According to rev-vdW-DF2, SiH (space group P$\bar{3}$m1) has a theoretical band gap of 1.98 eV. At the PBE+D3(BJ) level, ordered Ta$_{0.75}$Nb$_{0.25}$SSe (space group P3m1) shows a theoretical band gap of 0.00 eV. According to rSCAN, LuHgSn (space group F$\bar{4}$3m) has a theoretical band gap of 0.00 eV. At the GW (G0W0@PBEsol) level, MgZn3O4 (space group Amm2) (-3% uniaxial strain along [010]) shows a theoretical band gap of 2.50 eV. In the lab, Mg0.25Zn0.75O (alloy, wurtzite, P63mc) shows a band gap of 3.8 eV (film, 300 K, optical absorption). At the rVV10 level, TiSiC2 (space group Ima2) shows a theoretical band gap of 1.18 eV. According to PBE+D3(BJ), ordered AgCl$_{0.25}$I$_{0.75}$ (space group P3m1) (+1% uniaxial strain along [11-20]) has a theoretical band gap of 1.10 eV. At the GW (G0W0@PBE) level, ordered Li$_3$P$_{0.5}$As$_{0.5}$ (space group P$\bar{6}$m2) (+4.5% biaxial strain in the (10-10) plane) shows a theoretical band gap of 1.32 eV. According to AM05, MnP-type NiSi (space group Pnma) (+1% uniaxial strain along [010], other dimensions held) has a theoretical band gap of 0.00 eV. Experiment gives unstrained NiSi (Pnma) a band gap of 0 eV (metallic, no gap).